DFT results

Compound; Symmetry; System; Functional; Remark; V/N [Å³ per atom]; experimental value
MoCdInF6; P312, #149; -; DFT-HSE06; -; 19.0; -
Ta3NbV2C6; P4mm; -; DFT-PBEsol; -; 10.3; -
GaNbO4; I-4, #82; -; DFT (LDA); -; 24.4; GaNbO4 (C2): volume 12.59 Å³/atom (diffraction)
InSe; P-1; -; PBEsol+D3(BJ); doubtful: it relaxed to a cell whose proportions differ from the given one's by over 8%; 24.3; -
BeCN2; I-4m2, #119; -; DFT-PBEsol; -; 9.4; -
NbRuCu; I4mm, #107; -; DFT-PBEsol; -; 14.3; -
B5P2As2Sb; Imm2, #44; -; DFT-PBEsol; -; 13.5; -
Sn3CdSSe3; R3m, #160; -; SevenNet-l3i5 (machine-learned potential); -; 26.4; -
LaAuO2; R-3m; +0.5% biaxial strain in the (0001) plane; BLYP; -; 21.0; -
InAl4As2Sb3; Cm, #8; -1% [010] uniaxial strain; PET-OMAD-S+D3(BJ) (machine-learned potential); -; 26.3; -
Mn2CoAl; F-43m, #216; -1% [001] uniaxial strain; MACE-MPA-0 (machine-learned potential); -; 11.7; -
Ta3AlC2 MAX phase; -; +0.5% [0001] uniaxial strain; PET-OMAD-S (machine-learned potential); -; 13.1; unstrained Ta3AlC2 (P63/mmc): volume 13.32 Å³/atom (293 K, diffraction)
CsRbK2Cd4As4; C2/m, #12; +2.4% [001] uniaxial strain; MACE-MPA-0 (machine-learned potential); -; 33.3; -
Cs2SI4Br2; I4/mmm, #139; -; DFT-r2SCAN; -; 40.4; -
β-HgI2; -; -; r2SCAN+D3(BJ); -; 40.3; volume 40.75 Å³/atom (diffraction)
Li3Tl; Fm-3m, #225; at 3 GPa; DFT-PBEsol; -; 16.2; Li3Tl (Fm-3m) at ambient pressure: volume 18.55 Å³/atom (diffraction)